We ran r2SCAN on orthorhombic PtNiSi2 (Pmc21) (at 15 GPa) and found that its volume is 12.6 Å³ per atom.

We ran LDA on cubic strontium fluoride (+1% biaxial strain in the (110) plane) and found that its volume is 15.4 Å³ per atom. In the lab, unstrained SrF2 (Fm-3m) shows a volume of 15.54 Å³/atom (diffraction).

When orthorhombic AgSbCrO4 (Imma) is calculated with PBE+U, the volume is 13.9 Å³ per atom.

We ran SevenNet-0 (machine-learned potential) on trigonal GaAlAs2 (P3m1) and found that its volume is 23.7 Å³ per atom.

When monoclinic BaSrTe2O6 (Pm) is calculated with SevenNet-l3i5+D3(BJ) (machine-learned potential), the volume is 17.5 Å³ per atom.

We ran MACE-MPA-0 (machine-learned potential) on Ga2PAs (P3m1) and found that its volume is 22.3 Å³ per atom.

When orthorhombic Sn2Si5Ge7 (Imm2) (Imm2 order with 48% unlike pairs) is calculated with r2SCAN, the volume is 23.2 Å³ per atom.

When orthorhombic ZrNbTi2Si4 (Pmm2) (at 5 GPa) is calculated with PET-OMat-S (machine-learned potential), the volume is 15.5 Å³ per atom.